Calculated properties

We ran PBEsol, from the optical spectrum on Sm$_3$NiSi$_2$ (space group Pnma, #62) (wavelength: 633, thickness: 10) and found that its intraband plasma frequency is 1.59 eV. When HgSnSe (space group Cmme, #67) is calculated with r²SCAN+rVV10, the middle principal plasma frequency normalised by the highest is 0.78, the α$_{sol}$ (flat surface) is 47 %, the luminous transmittance in daylight (200 nm film) is 0.00 %, the LSPR quality factor −ε′/ε″ (λ = 555 nm) is 0.00, the R(555 nm) is 57 % and the reflectance contrast between polarisations at 555 nm is 21 points. We ran DFT-r2SCAN on NaP$_2$ (space group C2/m, #12) and found that its shear modulus G is 19 GPa and its Young modulus is 48 GPa. When Ag$_2$HgGeTe$_4$ (space group I$\bar{4}$, #82) is calculated with r²SCAN+rVV10, the LTC in the direction of easiest heat flow at 300 K from the phonon Boltzmann equation at the r2SCAN level is 0.45 W m⁻¹ K⁻¹. We ran DFT-HSE06 on tellurium pentoxide (space group P2$_1$, #4) and found that its calculated bandgap is 3.21 eV. We ran Boltzmann equation in r²SCAN on PtSiSb (space group Pbca, #61) and found that its relative coherence contribution to the lattice thermal conductivity at 300 K (BTE, r2SCAN) is 0.60 %, its r2SCAN Boltzmann-transport lattice thermal conductivity anisotropy (highest/lowest direction) at 300 K is 1.73, its minimum over directions of the lattice thermal conductivity κ$_l$ at 300 K from r2SCAN Boltzmann transport is 11.51 W m⁻¹ K⁻¹, its mean fractional phonon linewidth ⟨Γ/ω⟩ at T = 300 K from r²SCAN is 0.5 % and its average lattice thermal conductivity at 300 K from the Boltzmann transport equation with r2SCAN is 15.43 W m⁻¹ K⁻¹. We ran DFT-r2SCAN on a (0 1 1)-oriented Al$_4$SiC$_4$ surface (space group Pnma, #62) and found that its E$_{vac}$ − E$_{VBM}$ is 4.26 eV. We ran r²SCAN+rVV10 on Zn$_3$Ti$_2$O$_7$ (space group Cmc2$_1$, #36) and found that its total magnetic moment per atom is 0.00 μB/atom. We ran r²SCAN+rVV10 on La$_3$TiO (space group Pm$\bar{3}$m, #221) and found that its largest site-resolved magnetic moment is 1.93 Bohr magnetons, its magnetization is 0.00 T, its spin polarization ratio at the Fermi energy (absolute value) is 0.00 % and its energy gain of the FM state over the most stable alternative spin configuration is -126 meV per magnetic atom. We ran DFT-r2SCAN on Sc$_2$Co (space group I4/mcm, #140) and found that its formation energy is -0.13 eV atom⁻¹. As measured, it has a formation enthalpy of -80.2 kJ/mol (give or take 0.02, by direct synthesis calorimetry). When KTb$_2$CuSe$_4$ (space group Cmcm, #63) is calculated with DFT-r2SCAN, the volume is 25.8 Å³ per atom. We ran DFT-HSE06 on PbTi(BO$_3$)$_2$ (space group R$\bar{3}$, #148) and found that its calculated minimum direct band gap is 4.16 eV, its calculated SOC-corrected band gap is 3.97 eV, its ρ is 5.40 g/cm3 and its decomposition energy (negative if stable) is 15 meV atom⁻¹. When ordered Sr$_{0.75}$Ca$_{0.25}$O (space group Pm$\bar{3}$m, #221) is calculated with r²SCAN+rVV10, the shear modulus G is 65 GPa and the Young modulus is 161 GPa. We ran DFT-r2SCAN on Li5Ca3Ag2 (space group P4/mbm) and found that its incompressibility is 24 GPa. When potassium metatitanate (space group Cmcm, #63) is calculated with DFT-r2SCAN, the formation energy is -2.65 eV atom⁻¹. Experiment gives it a formation enthalpy of -1610 kJ/mol. When K$_2$ZrSe$_3$ (space group Cmc2$_1$, #36) is calculated with DFT-r2SCAN, the ρ is 3.42 g/cm3, the decomposition energy (negative if stable) is 6 meV atom⁻¹ and the atomization energy per atom is 4.08 eV atom⁻¹. When BaBiSb (space group P2$_1$/m, #11) is calculated with vdW-DF-cx, the ρ is 7.44 g/cm3, the decomposition energy (negative if stable) is -3 meV atom⁻¹ and the DOS at E$_F$ is 0.17 per eV per atom. When NaInS$_2$ (space group R$\bar{3}$m, #166) is calculated with r²SCAN+rVV10, without spin-orbit coupling, averaged at 300 K, over all directions, the ⟨m$_h$*⟩ is 0.953 m_e. We ran DFT-r2SCAN on a (1 1 $\bar{2}$)-oriented yavapaiite-type SrGe(PO$_4$)$_2$ surface (space group C2/m, #12) and found that its specific surface energy is 0.69 J/m^2. We ran DFT-HSE06 on silver aluminum disulfide (space group P3m1, #156) and found that its calculated bandgap is 2.89 eV. In the lab, AgAlS2 (I-42d) shows a band gap of 3.19 eV (the energy of the direct band-edge exciton, at 300 K, by thermoreflectance spectroscopy, on a single crystal). We ran HSE06+D3 on Ag$_2$HgGeTe$_2$S$_2$ (space group C2, #5) and found that its total magnetic moment per atom is 0.00 μB/atom. When Ge4SeS3 (space group P-1) is calculated with r²SCAN's bands fitted to HSE06's (with spin-orbit coupling), the E$_{CBM}$ − E$_{VBM}$ of the bands used (HSE06+SOC) is 1.60 eV. When ScB3O6 (space group C2) is calculated with DFT-HSE06, the calculated minimum direct band gap is 6.51 eV. When ordered Ga$_{0.5}$Al$_{0.5}$N (space group Pna2$_1$, #33) is calculated with r²SCAN+rVV10, the calculated bandgap is 3.59 eV.